Simulation summary

Task: estimate the r2SCAN+SOC result for Ca2CuAl7 (space group P4mm).
Answer: formation energy from the elements -0.29 eV atom⁻¹

Q: What does r2SCAN meta-GGA give for NbMo (space group No. 74)?
A: The softest optical mode frequency at q = 0 (negative if unstable) is 182.5 cm^-1, the electron-phonon mass enhancement parameter λ is 0.285 and the 300 K electron mean free path is 14.55 nm.

Q: What does HSE06 hybrid DFT give for Ni2CuGa (space group P4/mmm) (+4.5% shear strain between [110] and [001]) (remark: without LO-TO splitting)?
A: The highest Γ-point phonon frequency is 283 cm^-1.

Task: estimate the HSEsol result for ω-Ti.
Answer: softest optical mode frequency at q = 0 (negative if unstable) 135.6 cm^-1

Q: What does GFN1-xTB (tight binding) give for ZrV3C4 (space group No. 221)?
A: The G_H is 119.1 GPa, the E_Hill is 305.4 GPa, the second-order elastic constant C11 is 492.6 GPa, the second-order elastic constant C12 is 104.4 GPa, the second-order elastic constant C44 is 84.91 GPa and the Poisson's ratio (Hill) is 0.282.

Task: estimate the HSE06 hybrid DFT result for cotunnite-type MgH2 (remark: doubtful: it includes the strain energy of another functional's geometry).
Answer: ΔE relative to the rutile structure 85.51 meV per atom

Q: What does DFT-LDA give for Mg3ZnO4 (space group No. 156)?
A: The cell volume per atom is 11.6 Å³ per atom.

Task: estimate the rVV10 result for HfSn2S3Se3 (space group R3) (remark: doubtful: two programs disagree under rVV10).
Answer: direction-averaged hole mass m_h (harmonic mean) 0.987 mₑ

Q: What does DFT (PBEsol) give for Mo2Si (space group No. 164)?
A: The cell volume per atom is 14.4 Å³ per atom.

Task: estimate the DFT (PBEsol) result for Hf3TiC2Ge2 (space group No. 156).
Answer: resistivity ρ at 300 K 21.6 μΩ·cm

Q: What does DFT (PBEsol) give for cubic SrFeO3?
A: The total magnetic moment per atom is 0.68 Bohr magnetons per atom.
As measured, SrFeO3 (Pm-3m) has a saturation moment per atom of 0.7 μB (in a saturating field, 4 K, pulsed-field magnetization along [111]).

Q: What does SevenNet-l3i5 (machine-learned potential) give for ZrTaGa (space group No. 129) (remark: without LO-TO splitting)?
A: The highest Γ-point phonon frequency is 219 cm^-1.

Task: estimate the PET-OMat-S (machine-learned potential) result for TaNbMo2 (space group No. 6).
Answer: G_H 61.05 GPa, E_Hill 167.4 GPa, Poisson's ratio (Hill) 0.371, v_L (polycrystal) 5.101 km s⁻¹, transverse acoustic velocity v_T in polycrystalline form 2.311 km s⁻¹ and Debye characteristic temperature from elastic data 302.2 K

Q: What does DFT (PBEsol) give for hexagonal Sc3In (space group No. 194)?
A: The cell volume per atom is 22.3 Å³ per atom.
In the lab, it shows a volume of 23.13 Å³/atom (diffraction).

Q: What does r2SCAN meta-GGA give for Ba2Sb2S5 (space group No. 14)?
A: The softest optical mode frequency at q = 0 (negative if unstable) is -76.38 cm^-1, the average ε_∞ is 6.750 and the static refractive index n(0) averaged over directions is 2.598.

Q: What does DFT (PBEsol) give for HfTiZnCu (space group No. 99)?
A: The (ρλ)_avg over directions is 16.29 10⁻¹⁶ Ω m², the product of resistivity and electron mean free path in the ab plane is 13.53 10⁻¹⁶ Ω m², the ρλ product along [001] is 27.55 10⁻¹⁶ Ω m², the Poisson's ratio (Hill) is 0.314, the v_L (polycrystal) is 4.645 km s⁻¹ and the transverse acoustic velocity v_T in polycrystalline form is 2.417 km s⁻¹.

Q: What does HSE12+SOC give for Mg3CuZn2 (space group No. 123)?
A: The electronic DOS in a window of about ±0.2 eV centered on the Fermi energy is 0.258 states/eV per atom.

Q: What does r2SCAN meta-GGA give for Fe3CoB2 (space group No. 42)?
A: The total magnetic moment per atom is 1.39 Bohr magnetons per atom.

Q: What does MS2 give for MgZrIrIn (space group No. 216) (uniaxial [110] strain of -3%)?
A: The cell volume per atom is 17.6 Å³ per atom.

Task: estimate the r2SCAN meta-GGA result for Ga2AlBP4 (space group No. 160) (in the unit cell of Ga2AlBAs4) (remark: without LO-TO splitting).
Answer: highest Γ-point phonon frequency 660 cm^-1

Task: estimate the DFT (PBEsol) result for InB2AlN4 (space group No. 82).
Answer: electron band mass 0.71 mₑ

Task: estimate the MACE-MPA-0 (machine-learned potential) result for Sc3Bi2Se (space group No. 71) (remark: without LO-TO splitting).
Answer: highest Γ-point phonon frequency 200 cm^-1

Q: What does HSE06+D3(BJ) give for MgThI2Br4 (space group C2/m)?
A: The cell volume per atom is 35.5 Å³ per atom.

Q: What does MACE-MPA-0 (machine-learned potential) give for TaAu (space group No. 67) (pressure: 10 GPa) (remark: doubtful: it relaxed to a cell whose proportions differ from the given one's by over 8%; without LO-TO splitting)?
A: The highest Γ-point phonon frequency is 146 cm^-1.

Q: What does SevenNet-l3i5 (machine-learned potential) give for Cd2Gd2NiPtGe4 (space group No. 21)?
A: The G_H is 21.60 GPa, the E_Hill is 60.23 GPa, the Γ-point frequency of the computational cell's topmost phonon branch is 247.7 cm^-1, the mixing energy relative to CdGdPtGe2 and CdGdNiGe2 in the I-4m2 structure is -9.116 meV per atom, the Poisson's ratio (Hill) is 0.394 and the v_L (polycrystal) is 3.672 km s⁻¹.

Task: estimate the DFT (PBEsol) result for Co3NiCu8 (space group P-3m1).
Answer: formation energy from the elements 0.08 eV atom⁻¹

Q: What does r2SCAN meta-GGA give for Hg3ZnS3Se (space group Pm)?
A: The formation energy from the elements is -0.39 eV atom⁻¹.

Task: estimate the HSE03 result for TiB (space group Cmcm).
Answer: electronic DOS in a window of about ±0.2 eV centered on the Fermi energy 0.384 states/eV per atom and average Fermi velocity 5.128 10⁵ m/s

Task: estimate the DFT (PBEsol) result for TiWN (space group No. 74).
Answer: resistivity ρ at 300 K 27.9 μΩ·cm

Q: What does DFT (PBEsol) give for Hg3Zn3Se4Te2 (space group No. 8) (pressure: 1.5 GPa)?
A: The softest optical mode frequency at q = 0 (negative if unstable) is 16.20 cm^-1.

Q: What does PET-OMat-S (machine-learned potential) give for Mo7Ir (space group No. 139)?
A: The G_H is 95.04 GPa, the E_Hill is 253.3 GPa, the second-order elastic constant C11 is 381.3 GPa, the second-order elastic constant C12 is 184.2 GPa, the second-order elastic constant C13 is 195.7 GPa and the second-order elastic constant C33 is 358.5 GPa.

Task: estimate the PET-OMAD-S (machine-learned potential) result for tetragonal BaMoO4.
Answer: G_H 24.13 GPa, E_Hill 63.80 GPa, second-order elastic constant C11 92.07 GPa, second-order elastic constant C12 53.81 GPa, second-order elastic constant C13 42.62 GPa and second-order elastic constant C33 80.32 GPa